optB88-vdW run on tetragonal Fe2B in I4/mcm finished: cell volume per atom = 9.0 Å³ per atom [experiment: volume 9.24 Å³/atom (diffraction)]
vdW-DF2 run on monoclinic CuO in C2/c finished: formation energy per atom = -0.85 eV atom⁻¹ [experiment: formation enthalpy -157.3 kJ/mol (monoclinic)]
optB88-vdW run on monoclinic gallium telluride finished: cell volume per atom = 31.2 Å³ per atom [experiment: volume 29.94 Å³/atom (diffraction)]
r2SCANh run on kagome Fe3Sn2 in R-3m finished: lattice parameter a = 5.350 Å, unit-cell edge length c = 20.477 Å [experiment: a = 5.344, c = 19.845 Å (rhombohedral)]
HSE06 run on matlockite-type bismuth oxide iodide (remark: it relaxed far from the starting structure) finished: cell volume per atom = 29.3 Å³ per atom [experiment: volume 24.34 Å³/atom (295 K, diffraction)]
HSE06 run on InGaO3 II finished: formation energy per atom = -1.79 eV atom⁻¹
LDA run on A15 niobium-germanium in Pm-3n finished: longitudinal acoustic velocity (vL) = 5.70 km s⁻¹, transverse speed of sound = 2.81 km s⁻¹, T_Debye = 370 K [experiment: longitudinal speed of sound 5.78 km/s (300 K), transverse speed of sound 2.9 km/s (300 K), Debye temperature 304 K (A15, calorimetric, low-temperature specific heat)]
r2SCAN, Reuss's bound, as under hydrostatic pressure run on kieserite-type FeSO4·H2O finished: K0 = 47 GPa [experiment: bulk modulus 45 GPa (high-pressure diffraction)]
PBE0, Reuss's bound, as under hydrostatic pressure run on tetragonal Li2B4O7 (LTB) in I41cd finished: K0 = 37 GPa
PBEsol run on antiferroelectric orthorhombic sodium niobate in Pbcm finished: formation energy per atom = -2.56 eV atom⁻¹ [experiment: formation enthalpy -1287 kJ/mol (orthorhombic, 298 K)]
PBE+D3 run on cubic aluminum phosphide finished: transverse optical phonon frequency at the Γ point = 442 1/cm [experiment: zone-centre TO phonon 13.2 THz]
LAK run on hexagonal HoMnO3 (holmium manganite) in P63cm finished: isotropic modulus of rigidity = 78.6 GPa, Young's modulus (isotropic average) = 204 GPa, isotropic transverse contraction ratio = 0.297, single-crystal elastic constant C11 = 233 GPa, single-crystal elastic constant C12 = 112 GPa, single-crystal elastic constant C13 = 128 GPa